{"formula": "Pd8Al2Sb", "sg": "C2/m", "xc": "r2SCAN", "mean atomic volume [Å³ per atom]": 15.3}
{"formula": "Rb₂Bi(IO₃)₅", "sg": "Aem2", "xc": "HSE06 with spin-orbit coupling", "minimum direct gap minus fundamental gap from HSE06 with spin-orbit coupling [eV]": 0.02, "decrease in the HSE06 bandgap on including SOC [eV]": 0.37}
{"formula": "LaBiO₂Br₂", "sg": "Cm", "case": "NM calculation", "xc": "r2SCAN+rVV10", "ΔEf [eV per atom]": -2.31}
{"formula": "Cu₂ZnSnSe₂S₂", "sg": "Fmm2", "case": "(1 0 0) slab", "xc": "r2SCAN+rVV10", "surface energy per unit area [J/m2]": 0.59}
{"formula": "BaSc₂Si₃O₁₀", "sg": "P2₁/m", "xc": "r2SCAN", "mean atomic volume [Å³ per atom]": 12.4, "lab value": "volume = 12.37 Å³/atom (diffraction)"}
{"formula": "ErMn₂O₅", "sg": "Pbam", "case": "ion: Cu, by: interstitial, directions: 1", "xc": "r2SCAN (on a learned potential's structures, which DFT didn't relax again where its forces were small, with any size correction from that potential's own relaxations)", "interstitial Cu migration barrier along the lowest-energy path [eV]": 1.474}
{"formula": "MgNi2O4", "sg": "I41/amd", "xc": "r2SCAN", "incompressibility [GPa]": 176}
{"formula": "RhInSb", "sg": "F4̄3m", "xc": "r2SCAN", "volumetric mass density [g/cm³]": 8.81, "E_hull (compound itself excluded from the hull) [meV atom⁻¹]": 46, "crystal binding energy relative to isolated atoms [eV per atom]": 3.89, "Fermi-level density of states [per eV per atom]": 0.41}
{"formula": "CsN₃O₄", "sg": "Pca2₁", "case": "(0 1 1) slab", "xc": "r2SCAN", "surface energy per unit area [J/m2]": 0.16}
{"formula": "ZrBeSi", "sg": "P63/mmc", "xc": "r2SCAN", "calculated bandgap [eV]": 0.00}
{"formula": "Ba₈CoNb₆O₂₄", "sg": "P3̄m1", "xc": "r2SCAN", "calculated bandgap [eV]": 1.11}
{"formula": "MoSi2-type Hf₂Cu", "sg": "I4/mmm", "xc": "r2SCAN", "mean atomic volume [Å³ per atom]": 18.4, "lab value": "volume = 18.64 Å³/atom (diffraction)"}
{"formula": "Sc3AsTe2", "sg": "R-3m", "case": "(01-12) surface", "xc": "r2SCAN", "r2SCAN molecular adsorption energy of N₂ [eV]": -0.79}
{"formula": "Ca2Cu2HfS5", "sg": "C2/m", "xc": "r2SCAN", "volumetric mass density [g/cm³]": 4.70, "E_hull (compound itself excluded from the hull) [meV atom⁻¹]": 18, "crystal binding energy relative to isolated atoms [eV per atom]": 4.89}
{"formula": "ZnBeGe₂N₄", "sg": "I4̄", "case": "copper incorporated on the germanium sublattice", "xc": "the study of a defect (r2SCAN, against HSE06's band edges)", "E_form (mid-gap Fermi level, growth conditions favoring the defect) [eV]": 4.42, "ΔHf of the defect at EF = E_VBM + Eg/2 on its energetically preferred site, in its most favorable growth limit [eV]": 4.42}
{"formula": "Sc15NbGe32", "sg": "Cm", "xc": "r2SCAN", "volumetric mass density [g/cm³]": 5.87, "E_hull (compound itself excluded from the hull) [meV atom⁻¹]": 24, "crystal binding energy relative to isolated atoms [eV per atom]": 4.54, "Fermi-level density of states [per eV per atom]": 0.34}